* Ga2BAs3 (P3m1), +2% biaxial strain in (0001), no Poisson relaxation: r²SCAN (remark: without LO-TO splitting) highest Γ-point phonon frequency 632 cm-1
* Eu3Ga3Sn4 (I-43d): PBE+U net magnetization 0.00 μ_B/atom
* CaCl2-type calcium bromide: HSE calculated smallest direct gap 5.817 eV
* AlB5N6 (P-62m): PBE+D3(BJ) harmonic average of the effective mass of holes over crystal directions 0.925 m_e
* wurtzite cadmium sulfide (P6_3mc), under 2 GPa: r²SCAN V/N 24.6 A^3/atom; vs observed: CdS (P63mc) at ambient pressure: volume = 25.12 Å³/atom (diffraction)
* SbGa2PAs2 (Cm): PET-OMAD-S (machine-learned potential) formation energy from the elements -0.04 eV atom⁻¹
* Ru2Ni2GeSi3 (Pm): GGA-PBEsol ρ 7.636 g cm⁻³, average nearest-neighbour interatomic distance 2.354 Å, lattice parameter a 5.546 Å, unit-cell edge length b 3.004 Å, unit cell dimension c 6.219 Å, conventional unit cell angle β 90.55 °
* Ti3Hf2C2N3 (Imm2), +2% biaxial strain in the (001) plane: r²SCAN mean density of states in a window of roughly ±0.2 eV centred on EF 0.331 states/eV per atom, average in-plane stress (tensile positive) 11.34 GPa
* platinum disulfide (P-3m1): r²SCAN (remark: doubtful: the gap is so narrow that the bands may be crossed or inverted) calculated smallest direct gap 0.902 eV
* Ru4CoNiAl6 (Cmmm): GGA-PBEsol longest Ni–X distance (X = first-shell neighbor) 2.993 Å
* CrTiZrN3 (P3m1): MACE-MPA-0 (machine-learned potential) bulk modulus K 242 GPa
* CdSnO3 (R32): GGA-PBEsol lattice parameter a 5.581 Å, unit cell dimension c 14.42 Å, ρ 7.151 g cm⁻³, average nearest-neighbour interatomic distance 2.115 Å, shortest Sn nearest-neighbour distance 2.071 Å, longest Sn–X distance (X = first-shell neighbor) 2.133 Å; vs observed: CdSnO3 (perovskite type, Pnma): density = 7.615 g/cm³ (X-ray cell volume)
* HfZrW2P4 (Pmm2), biaxial ε∥ = -0.75%, (010) plane: CHGNet 0.3.0 (machine-learned potential) E_strain 0.946 meV/atom, average in-plane stress (tensile positive) -1.230 GPa
* In2Ga6Te3Se5 (P3m1), under 0.5 GPa: HSE06@PBE calculated Eg 1.03 eV
* HfNb3Si3Ge (Pm): MACE-MPA-0 (machine-learned potential) lowest zone-center optical phonon frequency (negative if imaginary) 85.82 cm-1
* Ge2Al2Te5 (P-3m1), under 2 GPa: rev-vdW-DF2 ΔV/V0 -4.488 %
* ScGaO3 (Cm), biaxial ε∥ = -2.4%, (010) plane: r²SCAN V/N 10.9 A^3/atom
* Ga4TeSe3 (P2/m), biaxial ε∥ = +1.5%, (001) plane: r2SCAN+D3(BJ) V/N 26.6 A^3/atom
* AlGa2N3 (Fmm2): LAK calculated smallest direct gap 2.587 eV; vs observed: AlGa2N3 (alloy, P63mc): band gap = 4.09 eV (film, photoluminescence peak)
* rutile titanium dioxide (P4_2/mnm), biaxial ε∥ = +1.5%, (110) plane: LDA V/N 10.4 A^3/atom; vs observed: unstrained TiO2 (P42/mnm): volume = 10.38 Å³/atom (diffraction)
* PrFe2GaSb (I4mm): SCAN (remark: doubtful) mean density of states in a window of roughly ±0.2 eV centred on EF 0.899 states/eV per atom
* MgGeZn2O4 (Cm): MACE-MPA-0 (machine-learned potential) formation energy from the elements -1.71 eV atom⁻¹
* Ca2AlTaO6 (I4/m), at 16 GPa: GGA-PBE calculated Eg 4.39 eV
* Ag2HgGeS4 (I-4): GGA-PBEsol formation energy from the elements -0.25 eV atom⁻¹
* TiSiC2 (P63mc): PBE+SOC harmonic average of the effective mass of holes over crystal directions 0.684 m_e
* Cd5S3Se2 (R-3m): GGA-PBEsol ρ 6.525 g cm⁻³, average nearest-neighbour interatomic distance 2.738 Å, lattice parameter a 3.882 Å, unit cell dimension c 47.75 Å, mean Cd-site bond distance (CN = 6) 2.749 Å
* CsCdI2Br (Fmmm): LDA ΔE relative to the Pmmm configuration 19.20 meV/atom
* Ge2Sc2Te5 (P-3m1), biaxial ε∥ = +1.2%, (0001) plane: rVV10 strain perpendicular to the (0001) plane -0.893 %
* In2Ga3AlN6 (Cm), biaxial ε∥ = +1.2%, (100) plane: GGA-PBE conduction-band effective mass 0.12 m_e
* EuSr2WO6 (P2_1/c): PBE+U maximum spin magnetic moment on a single atom 6.700 μB
* LiCuInGaO4 (P3m1): HSEsol calculated Eg 1.42 eV
* fcc platinum: r²SCAN total DOS at the Fermi energy 1.972 states/eV per atom, mean Fermi velocity ⟨vF⟩ 4.047 10⁵ m/s